Simulation summary

Formula  Space group  Case  Method  Remark  Calculated Eg [eV]  measured
LiNbO3-type ZnTiO3  -  -  PBE  -  2.90  ZnTiO3 (R-3): band gap 3.1 eV
TiNbVTaO8  Pm  -  WC  -  0.00  -
Cs2SnI6 double perovskite (111)  -  slab thickness = 6.7 Å  r²SCAN  -  0.88  -
La3SiI5  P-1  (001) surface, 9.1 Å film  HSE06  -  1.05  -
Hf2PbSi3N8  Pm  -  PBE  -  0.74  -
Sb2Te3  -  isolated sheet  HSE06@PBE  -  1.15  -
SrMgO4  P21/c  -  PBE0@PBE  -  5.64  -
GeSiN2O  P21  -  revPBE  -  3.75  -
Mo2S3Se  Cm  -  PBE  -  0.83  Mo2S3Se (alloy, P63/mmc): optical gap 1.79 eV (1 layer, photoluminescence)
scheelite-type PbMoO4  -  -  HSE06@PBE  -  4.17  -
BAs  P3m1  isolated sheet, 1 layer thick  HSE06@PBE  -  1.19  bulk BAs (F-43m): band gap 1.8 eV (approximate value)
ilmenite-type NaNbO3  R-3  -  HSE06  -  5.61  NaNbO3 (Pbcm): band gap 3.48 eV
defect chalcopyrite CdGa2Se4  I-4  -  HSE06@PBE  -  2.09  band gap 2.43 eV (single crystal, photoelectric measurements)
CsRb5O6  Imm2  -  HSE06@PBE  -  3.51  -
In3Ga3S3Te2Se  -  isolated sheet  HSE06  -  2.84  -
orthorhombic CaCl2 (010)  Pnnm  slab thickness = 19.2 Å  HSE06@PBE  -  6.82  bulk CaCl2 (Pnnm): band gap 10.5 eV (single crystal, XPS and quantum yield)
Sc3Al2N5 (010)  Immm  slab thickness = 4.4 Å  PBE  -  1.24  -
Na4MgTe2Cl2 (100)  I4/mmm  slab thickness = 8.8 Å  HSEsol  -  1.91  -
BiSbSeTe2  R3m  -  LDA  -  0.22  -
AlBN2 (010)  Pmc21  slab thickness = 5.0 Å  TPSS  -  1.97  -
BN (110)  F-43m  slab thickness = 5.1 Å  PBE0@PBE  -  4.73  bulk BN (zincblende, F-43m): band gap 6.4 eV (300 K)
Al5As3Sb2  C2  -  GW (G0W0 from PBE)  -  1.77  -
Ga2TeSe  R3m  sheet, 2 layers  HSE06@PBE  -  1.58  GaTe0.5Se0.5 (alloy, monoclinic, C2/m): band gap 1.8 eV (nanostructure, photoluminescence)
rock salt NaCl  -  -  PBE0@PBE  -  7.10  band gap 8.6 eV (298 K)
orthorhombic FeS2 (001)  -  slab thickness = 6.8 Å  PBE  doubtful  0.00  -
Ba8Bi2AsP  Amm2  -  LDA  -  0.00  -
SnSi3Ge4  P-43m  -  HSEsol  -  0.69  -
Sb4S3Se3  Pmn21  isolated sheet, thickness of 2 layers  PBE0@PBE  -  2.14  Sb4S3Se3 (alloy, Pnma): band gap 1.33 eV (nanostructure, optical absorption)
In4As3Sb  P3m1  -  HSE06  -  0.00  -
rhombohedral Bi  R-3m  (0001) surface, 7.8 Å film  PBEsol  -  0.00  bulk Bi (R-3m): smallest direct gap 0.01 eV (0 K, L-point gap of a semimetal, indirect band overlap)
Pb4MoWO10  Cm  -  HSE06@PBE  -  4.24  -
CaBi2 (001)  Cmcm  slab thickness = 6.8 Å  PBEsol  -  0.00  bulk CaBi2 (Cmcm): band gap 0 eV (a metal, no gap)